{"compound": "AsSbSiZn", "space_group": "R3m", "system": "under biaxial strain of -0.5% in the (0001) plane", "method": "GGA-PBE", "strain perpendicular to the (0001) plane [%]": 0.302}
{"compound": "S2Sn", "system": "2D form, biaxial strain ε_∥ = +4%", "method": "HSEsol", "calculated minimum direct band gap [eV]": 2.600}
{"compound": "InNi2Sb", "space_group": "Pmn21", "system": "uniaxial strain ε = -1% along [100]", "method": "GGA-PBE", "V/N [Å³/atom]": 17.2}
{"compound": "MgSeTe2Zn2", "space_group": "Cm", "method": "HSE06@PBE", "calculated minimum direct band gap [eV]": 1.761}
{"compound": "In2GaAlN4", "space_group": "Cm", "method": "GGA-PBE", "V/N [Å³/atom]": 13.5}
{"compound": "fluorite-type Al2Cu", "system": "under biaxial strain of -1.5% in the (001) plane", "method": "GGA-PBEsol", "V/N [Å³/atom]": 15.4, "observed": "unstrained Al2Cu (I4/mcm): volume 14.96 Å³/atom (diffraction)"}
{"compound": "BiRuFe2O6", "space_group": "R3", "method": "SevenNet-l3i5 (machine-learned potential)", "softest optical mode frequency at q = 0 (negative if unstable) [cm^-1]": 98.07}
{"compound": "B2La3N3Ni2", "space_group": "I4/mmm", "system": "under biaxial strain of -1.2% in the (001) plane", "method": "GGA-PBEsol", "density of electronic states g(E) within roughly 0.2 eV on either side of the Fermi level [states/eV per atom]": 0.404, "E_strain [meV/atom]": 3.474, "average in-plane normal stress (+ tensile, − compressive) [GPa]": -3.200}
{"compound": "AsSSbTe2", "space_group": "Pm", "method": "GGA-PBEsol", "V/N [Å³/atom]": 27.5}
{"compound": "B4N3P", "space_group": "Cm", "system": "under biaxial strain of +1.5% in the (001) plane", "method": "GGA-PBEsol", "calculated minimum direct band gap [eV]": 1.990}
{"compound": "BiBr3", "space_group": "P6322", "system": "-4.5% biaxial strain in the (0001) plane, other dimensions held", "method": "HSE06@PBE", "calculated band-gap energy [eV]": 2.57}
{"compound": "Hg4S2SeTe", "space_group": "P3m1", "system": "ordering with P3m1 symmetry, 10% of pairs unlike", "method": "PBE0", "calculated band-gap energy [eV]": 0.28}
{"compound": "Zr2Ti2VN5", "space_group": "R-3m", "method": "r2SCAN+rVV10", "density of electronic states g(E) within roughly 0.2 eV on either side of the Fermi level [states/eV per atom]": 0.458}
{"compound": "GdGe2Ru2", "space_group": "I4/mmm", "system": "under biaxial strain of +1% in the (001) plane", "method": "r2SCAN+rVV10", "net magnetic moment μ [μB/atom]": 1.44, "observed": "unstrained GdGe2Ru2 (I4/mmm): saturation moment per atom 1.4 μB (in a saturating field, 2 K, vibrating-sample magnetometry)"}
{"compound": "dolomite-type CdMgC2O6", "space_group": "R-3", "method": "PBE0@PBE", "calculated minimum direct band gap [eV]": 7.257}
{"compound": "cubic AsGa", "system": "uniaxial strain ε = +2% along [110]", "method": "GGA-PBE", "E_strain [meV/atom]": 2.857, "σ_uniaxial (tensile > 0) [GPa]": 1.896}
{"compound": "ordered Sb2Se0.5Te2.5", "space_group": "Cm", "system": "at p = 2 GPa", "method": "PBE+D3(BJ)", "a-axis lattice constant [Å]": 14.83, "unit-cell parameter b [Å]": 4.159, "c [Å]": 9.277, "density ρ [g/cm^3]": 7.006, "average nearest-neighbor distance [Å]": 2.851, "min. Sb–1NN distance [Å]": 2.685}
{"compound": "AlFeMnSb", "space_group": "P21", "system": "uniaxial strain ε = +3% along [001]", "method": "SevenNet-0 (machine-learned potential)", "E_strain [meV/atom]": 3.818, "σ_uniaxial (tensile > 0) [GPa]": 2.942}
{"compound": "wurtzite InN", "space_group": "P63mc", "method": "revTPSS", "V/N [Å³/atom]": 15.9, "observed": "volume 15.39 Å³/atom (diffraction)"}
{"compound": "MnS", "space_group": "I-4m2", "system": "+2% biaxial strain in the (001) plane", "method": "PBE+U", "highest spin moment of any atom [μ_B]": 4.430, "observed": "unstrained MnS (α, Fm-3m): ordered moment 5 μB (for Mn, low temperature, neutron diffraction)"}
{"compound": "MoNi", "space_group": "P4/mmm", "method": "GGA-PBE", "bulk elastic modulus [GPa]": 236}
{"compound": "CdZn4S3Se2", "space_group": "R3m", "method": "PET-MAD-S 1.6 (machine-learned potential)", "remark": "without LO-TO splitting", "highest optical phonon frequency at Γ [cm^-1]": 333}
{"compound": "SSeW", "space_group": "P-6m2", "system": "under biaxial strain of -1.2% in the (0001) plane", "method": "LDA", "harmonic average of the effective mass of holes over crystal directions [mₑ]": 0.864}
{"compound": "CuGeO2", "space_group": "P4/nmm", "system": "in the unit cell of SnGeO2", "method": "rVV10", "calculated band-gap energy [eV]": 0.00}
{"compound": "AlMo2", "space_group": "I4/mmm", "method": "rVV10", "remark": "doubtful: it includes the strain energy of another functional's geometry", "formation energy per atom [eV per atom]": -0.13}
{"compound": "HgCo3Mn4O12", "space_group": "Im-3", "method": "PBE+U", "a-axis lattice constant [Å]": 7.441}
{"compound": "AlLaO6PbTi", "space_group": "P42/mmc", "method": "MACE-MPA-0 (machine-learned potential)", "modulus of rigidity (Hill average) [GPa]": 101.1, "VRH-averaged elastic modulus E [GPa]": 256.3, "maximum phonon frequency at Γ (simulation cell) [cm^-1]": 758.4, "total-energy difference E − E(ordered F-43m) [meV/atom]": 19.37, "polycrystalline Poisson's ratio ν (Hill average)": 0.267, "polycrystalline longitudinal sound velocity [km s⁻¹]": 6.628}
{"compound": "ZnS", "space_group": "P3m1", "system": "+6.75% shear strain between [1-100] and [11-20]", "method": "GGA-PBE", "E_strain [meV/atom]": 9.803, "shear stress τ [GPa]": 2.302}
{"compound": "PTa", "space_group": "I41md", "method": "PET-MAD-S 1.6+D3(BJ) (machine-learned potential)", "C44 [GPa]": 102.3, "polycrystalline Poisson's ratio ν (Hill average)": 0.259, "polycrystalline longitudinal sound velocity [km s⁻¹]": 5.289, "polycrystalline shear wave velocity [km s⁻¹]": 3.018, "elastic Debye temperature θ_D [K]": 401.2}
{"compound": "CGaMg3", "space_group": "Pm-3m", "method": "RPBE", "polycrystalline Poisson's ratio ν (Hill average)": 0.233, "polycrystalline longitudinal sound velocity [km s⁻¹]": 6.195, "polycrystalline shear wave velocity [km s⁻¹]": 3.654, "elastic Debye temperature θ_D [K]": 462.4}
{"compound": "AlO3Y", "space_group": "P3m1", "system": "under biaxial strain of -1% in the (0001) plane", "method": "GW (G₀W₀@PBE)", "calculated minimum direct band gap [eV]": 4.831}
{"compound": "In6WO12", "space_group": "R-3", "system": "+4.5% biaxial strain in the (0001) plane", "method": "GGA-PBEsol", "effective mass of electrons [mₑ]": 0.24}